First-principles data

With GGA-PBEsol, we obtain for SiSn [#186] a bulk modulus of 62 GPa.
Calculations on InAuSb2 [P3m1] (on the lattice of InGaSb2) with PET-OMat-S (machine-learned potential) yield a bulk modulus of 42 GPa.
When HfN (Fm-3m) is measured, the bulk modulus is 260 GPa. Calculations on rock salt HfN with LDA yield a bulk modulus of 303 GPa.
With PET-OMat-S (machine-learned potential), we obtain for Ge₃Sn₃N₈ [#174] a bulk modulus of 93 GPa.
With PET-OMat-S (machine-learned potential), we obtain for Ga5AlSb6 [Pm] a bulk modulus of 47 GPa.
With MACE-MPA-0 (machine-learned potential), we obtain for PdFeMn [#42] a bulk modulus of 111 GPa.
When Pt (Fm-3m) is measured, the bulk modulus is 278 GPa. With vdW-DF, we obtain for fcc Pt a bulk modulus of 206 GPa.
With PET-OMat-S (machine-learned potential), we obtain for Hf₂NCl [#187] a bulk modulus of 125 GPa.
Calculations on Ba2AlTaO6 [Fm-3m] with GGA-PBEsol yield a bulk modulus of 176 GPa.
With SevenNet-l3i5+D3(BJ) (machine-learned potential), we obtain for SnTiPb₂O₆ [#123] a bulk modulus of 160 GPa.
Calculations on InNaF₄ [#166] with SevenNet-0 (machine-learned potential) yield a bulk modulus of 58 GPa.
With MACE-MPA-0 (machine-learned potential), we obtain for HfSiGe2O8 [P-1] a bulk modulus of 217 GPa.
As measured, ScAlO3 (GdFeO3-type perovskite, Pnma) has a bulk modulus of 218 GPa (isothermal, from high-pressure compression). Calculations on ScAlO₃ [#156] with GGA-PBEsol yield a bulk modulus of 97 GPa.
When Si3N4 (P31c) is measured, the bulk modulus is 228.5 GPa (powder, 295 K, X-ray diffraction under static compression to 48 GPa). Calculations on α-Si3N4 [P31c] with MACE-MPA-0 (machine-learned potential) yield a bulk modulus of 223 GPa.
With MACE-MPA-0 (machine-learned potential), we obtain for Mg3ZnO4 [Cmmm] a bulk modulus of 154 GPa.
With MACE-MPA-0 (machine-learned potential), we obtain for KScTi2O6 [Fm-3m] a bulk modulus of 182 GPa.
Calculations on Au₂Na [#227] with MACE-MPA-0 (machine-learned potential) yield a bulk modulus of 58 GPa.
With GGA-PBE, we obtain for Ti4C3N [Pm-3m] (on the lattice of Hf4C3N) a bulk modulus of 95 GPa.
Measurements on ZrSiO4 (zircon, I41/amd) find a bulk modulus of 223.9 GPa (298 K, adiabatic). Calculations on ZrSiO₄ [#216] with GGA-PBEsol yield a bulk modulus of 108 GPa.
Calculations on MgCd2SeTe2 [P3m1] with r²SCAN yield a bulk modulus of 43 GPa.
Calculations on TiHfN₂ [#123] with PET-MAD-S 1.6 (machine-learned potential) yield a bulk modulus of 236 GPa.
Calculations on MnPdTi2O6 [R3] with PET-OMat-S (machine-learned potential) yield a bulk modulus of 160 GPa.
Calculations on ZrHfSi₂ [#14] with PET-OMAD-S (machine-learned potential) yield a bulk modulus of 140 GPa.
Calculations on Al₄GaSc₃O₁₂ [#146] with SevenNet-l3i5 (machine-learned potential) yield a bulk modulus of 192 GPa.